DFT results

When CuF6KNi (F-43m) is calculated with r2SCAN+U, the mass per unit volume is 3.93 g/cc and the decomposition energy (negative if stable) is 7 meV atom⁻¹.

We ran r2SCAN+rVV10 on CdCeCsSe3 (Cmcm) and found that its mass per unit volume is 5.24 g/cc, its decomposition energy (negative if stable) is -19 meV atom⁻¹ and its cohesive energy Ec is 4.04 eV/atom. As measured, it has a density of 5.233 g/cm³ (orthorhombic, 153 K, calculated from X-ray cell).

When CdI2-type PdTe2 is calculated with GGA-PBEsol, the mass per unit volume is 8.38 g/cc, the decomposition energy (negative if stable) is -49 meV atom⁻¹ and the density of states at the Fermi level is 0.48 per eV per atom. When it is measured, the density is 8.3 g/cm³ (Cd(OH)2 (C6) type, single crystal, X-ray density).

We ran r²SCAN on Ga2TiV5 (P-4m2) and found that its heat of formation is -0.3 eV/atom.

We ran r²SCAN on CdGaAlS4 (I-4) (gap: G0W0, wavelength: 589, thickness: 500) and found that its theoretical Kane energy at the minimum direct band gap is 8.34 eV.

We ran r²SCAN on Cu2O6Ru (P63/mcm) and found that its average volume per atom is 10 A^3/atom.

We ran r2SCAN+U+rVV10 on CCo8F9Mg4NO40Si16 (P1) and found that its mass per unit volume is 3.33 g/cc.

We ran r2SCAN+U on Ni3O5Si (Pnma) and found that its maximum local magnetic moment is 1.68 μB, its μ0M is 0.00 T and its lowest energy among non-FM spin configurations, referenced to FM is -10 meV per magnetic atom.

We ran r²SCAN on a (211)-oriented NiPd2Zn surface (P4/mmm) and found that its surface energy σ is 1.7 J/m2.

When NSc7 (R-3m) is calculated with r²SCAN, the mass per unit volume is 3.14 g/cc, the decomposition energy (negative if stable) is 68 meV atom⁻¹, the cohesive energy Ec is 4.60 eV/atom and the density of states at the Fermi level is 0.85 per eV per atom.

We ran r2SCAN+rVV10 on RhSiSe (P21/c) (no spin) and found that its theoretical Eg^dir is 0.86 eV.

We ran r²SCAN on B2TiW (Pmc21) and found that its bulk elastic modulus is 294 GPa.

We ran spin-polarised G0W0@r2SCAN on Fe2O4Pb (P1) (start: r²SCAN) and found that its energy separation from the CBM up to the lowest empty d state in one-shot GW on r2SCAN is 0.00 eV.

When a (100)-oriented AlCa3O12TbTi3 surface (Ia-3) is calculated with r²SCAN, the surface energy σ is 1.2 J/m2.

We ran r2SCAN+rVV10 on the (110) surface of Zr3NbFe8 (P-4m2) and found that its E_vac − EF is 3.7 eV.

When FSiSn (P-1) is calculated with r2SCAN+rVV10, the mass per unit volume is 4.43 g/cc, the decomposition energy (negative if stable) is 88 meV atom⁻¹, the cohesive energy Ec is 4.39 eV/atom and the density of states at the Fermi level is 0.14 per eV per atom.

We ran r²SCAN on ScNbV4In2 (P4/mmm) and found that its maximum local magnetic moment is 2.43 μB, its μ0M is 0.00 T, its abs(P(EF)) is 0.00 % and its lowest energy among non-FM spin configurations, referenced to FM is -275 meV per magnetic atom.

When AsMnRb (P4/nmm) is calculated with r2SCAN+rVV10, the bulk elastic modulus is 28 GPa.

We ran r²SCAN on AgBHf2O6 (P21/m) and found that its mass per unit volume is 7.23 g/cc, its decomposition energy (negative if stable) is 209 meV atom⁻¹ and its cohesive energy Ec is 6.63 eV/atom.

When PdScTe3 (R-3) is calculated with r2SCAN+rVV10, the heat of formation is -0.7 eV/atom.

We ran r²SCAN on Nb2O6Ru (P21) and found that its average volume per atom is 11 A^3/atom.

When Cr4Fe2Mn (I4/mmm) is calculated with r²SCAN, the shear modulus G is 85 GPa and the modulus of elasticity is 197 GPa.

We ran r²SCAN on a (201)-oriented CoGaMn4 surface (P42/mmc) and found that its surface energy σ is 1.9 J/m2.

When GaMnOs4 (P-3m1) is calculated with r²SCAN, the theoretical band gap is 0.0 eV.

We ran r²SCAN on SrTaSO7 (P-1) (remark: the magnetic order is undecided) and found that its maximum local magnetic moment is 0.56 μB, its μ0M is 0.04 T and its lowest energy among non-FM spin configurations, referenced to FM is 0.0 meV per magnetic atom.

We ran r²SCAN on CoGaHf2Mn2 (C2/m) and found that its mass per unit volume is 10.82 g/cc, its decomposition energy (negative if stable) is 44 meV atom⁻¹, its cohesive energy Ec is 4.79 eV/atom and its density of states at the Fermi level is 0.64 per eV per atom.

We ran r2SCAN+rVV10 on BrClGd (Pm) and found that its maximum local magnetic moment is 7.34 μB, its μ0M is 0.00 T and its lowest energy among non-FM spin configurations, referenced to FM is -4 meV per magnetic atom.

We ran r²SCAN on NV (R-3m) and found that its theoretical band gap is 0.0 eV. In experiments on NV (NaCl type, Fm-3m), the band gap is 0 eV (a metal, no gap).

When AlPSi (P3m1) is calculated with HSE, the theoretical Eg^dir is 2.65 eV.

When a (100)-oriented Ge3N4 surface (P-43m) is calculated with r²SCAN, the VBM depth below vacuum is 5.6 eV.

We ran r2SCAN+U on a (11-20)-oriented AlFeIn2O6 surface (P-6m2) and found that its surface energy σ is 1.4 J/m2.

When K2NiF4-type CrO4Sr2 is calculated with r²SCAN, the average volume per atom is 13 A^3/atom. In the lab, CrO4Sr2 (Pna21) shows a volume of 14.80 Å³/atom (diffraction).